Computed values

With rSCAN, we obtain for a Pt atom occupying a Si lattice site in MgSiO3 post-perovskite (Cmcm) (25% Pt-doped) a theoretical maximum bandgap in the neighbourhood of the Fermi energy of 2.505 eV and a theoretical ε(lowest unoccupied) − ε(highest occupied) of 2.505 eV. As measured, undoped MgSiO3 (enstatite, Pbca) has a band gap of 8.8 eV (300 K, normal-incidence specular reflectance).
Calculations on ordered Mg0.5Zn1.5SnO4 (C2/m) with r²SCAN yield a theoretical maximum bandgap in the neighbourhood of the Fermi energy of 1.855 eV and a theoretical ε(lowest unoccupied) − ε(highest occupied) of 1.855 eV.
With r2SCAN+D3(BJ)-ATM, we obtain for the (1 0 0) NaAg2AsO4 surface (I-42m) (thickness t = 9.9 Å) a specific surface energy of 0.8 J/m2.
With SOGGA11, we obtain for Sn substituting for Sb in chalcopyrite ZnGeSb2 (I-42d) (1 in 16) a theoretical ε(lowest unoccupied) − ε(highest occupied) of 0.000 eV.
Calculations on Cd2ZnS2Te (P3m1) with vdW-DF-cx yield a theoretical maximum bandgap in the neighbourhood of the Fermi energy of 0.502 eV and a theoretical ε(lowest unoccupied) − ε(highest occupied) of 0.502 eV.
Calculations on CrB-type HfAl (Cmcm) with PET-OMat-S (machine-learned potential) yield a ΔE_f of -0.4 eV atom⁻¹. In the lab, HfAl (Cmcm) shows a formation enthalpy of -0.4135 eV/atom (direct synthesis calorimetry).
With r²SCAN, we obtain for an In atom occupying a Ca lattice site (site 2 of 2) in two-layer pseudowollastonite (CaSiO3) (C2/c) (substitution level 1/6) (remark: doubtful: two programs disagree under PBEsol) a maximum site-projected spin moment of 0.230 μB.
With GGA-PBEsol, we obtain for a neutral vacancy on the Ti sublattice in Ti3Co2Al3 (P-62m) (24 atoms per supercell) an average DOS within approximately ±0.4 eV of the Fermi level of 0.727 states/eV per atom.
With LDA, we obtain for a Bi atom occupying a Sn lattice site (site 2 of 2) in Zr2Sn3S10 (P-3m1) (substitution level 1/9) a theoretical maximum bandgap in the neighbourhood of the Fermi energy of 0.387 eV and a theoretical ε(lowest unoccupied) − ε(highest occupied) of 0.000 eV.
With GGA-PBEsol, we obtain for Ta2Nb2CN (P3m1) an elastic constant C33 of 458.5 GPa, an elastic constant C44 of 109.5 GPa, a VRH Poisson's ratio of 0.291, a v_L (polycrystal) of 6.049 km/s, a transverse sound velocity v_t of the polycrystalline aggregate of 3.285 km/s and an elastic-constant Debye temperature T_D of 458.1 K.
With HSEsol, we obtain for a neutral vacancy on the O sublattice (next to 3 La and 1 Zr) in La2ZrO5 (Cmcm) (32 atoms per supercell) a theoretical maximum bandgap in the neighbourhood of the Fermi energy of 3.658 eV and a theoretical ε(lowest unoccupied) − ε(highest occupied) of 1.411 eV.
Calculations on Y3Sn7 (Cmmm) with LDA yield an average DOS within approximately ±0.2 eV of the Fermi level of 0.399 states/eV per atom.